DFT results

| compound | space group | system | expt. | method | remark | result |
|---|---|---|---|---|---|---|
| Y6Al2O | Fm-3m | - | - | MACE-MPA-0 (machine-learned potential) | - | bulk modulus 61 GPa |
| ZrCo2In | Fm-3m | - | - | PET-OMat-S (machine-learned potential) | - | longitudinal speed of sound in a polycrystal 5.237 km/s; transverse speed of sound in a polycrystal 2.906 km/s; elastic Debye temperature 386.6 K |
| BaCuPb₂ | Cmcm | on the lattice of BaCuSn2 | - | GGA-PBEsol | - | density of states within about 0.2 eV of the Fermi level 0.446 states/eV per atom |
| MgInSnSb | P4mm | - | - | SevenNet-l3i5 (machine-learned potential) | without LO-TO splitting | top optical phonon 169 cm-1 |
| ordered LaPtSi₀.₅Ge₁.₅ | Amm2 | +3% uniaxial strain along [001], other dimensions held | - | r²SCAN | - | density of states within about 0.2 eV of the Fermi level 0.348 states/eV per atom; uniaxial stress, positive in tension 4.959 GPa |
| MgZnGa | I4mm | - | - | MS0 | doubtful: it relaxed to a cell whose proportions differ from the given one's by over 8% | density of states within about 0.2 eV of the Fermi level 0.304 states/eV per atom; mean Fermi velocity 12.84 10⁵ m/s |
| BaCaMg4P4 | Cmmm | - | - | PET-OMAD-S (machine-learned potential) | - | volume 22.2 Å³/atom |
| CoGa₂SSe₃ | P1 | - | - | r²SCAN | not the ground state | hole mass (harmonic mean over directions) 0.385 m_e; largest spin moment on one atom 2.407 μB |
| LaAuOS | Cmme | - | - | mBEEF | doubtful: it includes the strain energy of another functional's geometry | energy of formation -2.21 eV/atom |
| Hf3ZrSb2As2 | P3m1 | - | - | GGA-PBEsol | - | volume 21.3 Å³/atom |
| delafossite cuprous aluminate | R3̄m | +1% uniaxial strain along [0001] | unstrained CuAlO2 (R-3m): volume 10.04 Å³/atom (diffraction) | rigid-ion Morse (force field) | - | volume 9.9 Å³/atom |
| ordered ZnS₀.₅Se₀.₂₅Te₀.₂₅ | Pm | -0.8% biaxial strain in the (001) plane | - | GGA-PBEsol | - | hole mass (harmonic mean over directions) 0.278 m_e; energy relative to the unstrained cell 1.061 meV/atom; mean in-plane stress, positive in tension -0.965 GPa |
| NaLiZnS₂ | P3m1 | - | - | GGA-PBEsol | - | mean electron mass 0.20 m_e |
| PbZnTe₂ | R3m | - | - | SG4 | doubtful | mean electronic relative permittivity 10.43; long-wavelength refractive index (mean over directions) 3.230 |
| Hf₂TaS₂Se₄ | P3m1 | -0.8% uniaxial strain along [0001] | - | vdW-DF-C09 | - | theoretical band gap 0.00 eV |
| ordered Sr₀.₅Ca₀.₅S₂ | C2/m | - | - | PBEsol+D3(BJ) | - | theoretical band gap 0.30 eV |
| platinum ditelluride (PtTe₂) | P3̄m1 | -2% biaxial strain in the (0001) plane | unstrained PtTe2 (Cd(OH)2 type, P-3m1): a = 4.026, c = 5.221 Å (293 K, X-ray powder diffraction) | r²SCAN | - | lattice constant a 3.966 Å; mean distance to the nearest neighbour 2.686 Å; shortest distance from Te to its first shell of neighbours 2.686 Å; longest distance from Te to its first shell of neighbours 2.686 Å |
| Mg₅Y | P6/mmm | - | - | r²SCAN | - | energy of formation -0.01 eV/atom |
| LuAgSSe | C2/m | - | - | HSE | - | theoretical smallest direct gap 2.856 eV |
| H₄GeNI₃ | R3 | - | - | r2SCAN+rVV10 | doubtful: it relaxed to a cell whose proportions differ from the given one's by over 8% | hole mass (harmonic mean over directions) 0.130 m_e; median energy of the optical transitions 3.470 eV |
| BaSrPt2Ge6 | Amm2 | - | - | PET-OMAD-S (machine-learned potential) | - | shear modulus (Hill average) 36.02 GPa; Young's modulus (Hill average) 94.07 GPa; Poisson's ratio (Hill average) 0.306; longitudinal speed of sound in a polycrystal 3.905 km/s; transverse speed of sound in a polycrystal 2.066 km/s; elastic Debye temperature 250.5 K |
| Nb₂MnIn | P4/mmm | - | - | r²SCAN | - | volume 17.0 Å³/atom |
| CaBeNH | P3m1 | - | - | GGA-PBEsol | - | theoretical band gap 1.55 eV |
| Hf₄Fe₃Co | P4/mmm | - | - | vdW-DF-cx | - | density of states within about 0.2 eV of the Fermi level 0.690 states/eV per atom; spin polarisation near the Fermi level 26.95 %; largest spin moment on one atom 0.233 μB |
| MnSiAl₂ | I4/mmm | - | - | GGA-PBEsol | - | net moment 0.56 μB/atom |
| LaInS2 | R-3m | +3% biaxial strain in the (0001) plane, other dimensions held | - | GW (G0W0@PBEsol) | - | theoretical band gap 2.41 eV |
| Al4SnSiTe2 | I-4 | +2% biaxial strain in the (001) plane, other dimensions held | - | GGA-PBEsol | - | energy relative to the unstrained cell 7.392 meV/atom; mean in-plane stress, positive in tension 2.083 GPa |
| Sr₄Te₃ | R3̄m | -0.8% uniaxial strain along [1-100] | - | GAM | - | energy relative to the unstrained cell 0.400 meV/atom; uniaxial stress, positive in tension -0.272 GPa |
| cadmium metastannate (CdSnO₃) | R3̄c | +2% biaxial strain in the (0001) plane, other dimensions held | - | r²SCAN | - | onset of strong absorption (10 per μm) 3.036 eV; reflectance at 589 nm 16.02 %; refractive index at 589 nm 2.316; extinction coefficient at 589 nm 0.188; refractive index at 193 nm 2.160; extinction coefficient at 193 nm 0.947 |
| TiAgGa | P63/mmc | - | - | MACE-MPA-0 (machine-learned potential) | - | shear modulus (Hill average) 35.14 GPa; Young's modulus (Hill average) 94.19 GPa; elastic constant C11 179.4 GPa; elastic constant C12 117.3 GPa; elastic constant C13 48.74 GPa; elastic constant C33 132.8 GPa |
| WIr | Cmmm | +3% shear strain between [001] and [100] | - | r²SCAN | - | mean distance to the nearest neighbour 2.666 Å; shortest distance from Ir to its first shell of neighbours 2.669 Å; longest distance from Ir to its first shell of neighbours 2.802 Å |
| TaZn₃ | P6̄m2 | - | - | GGA-PBEsol | - | bulk modulus 121 GPa |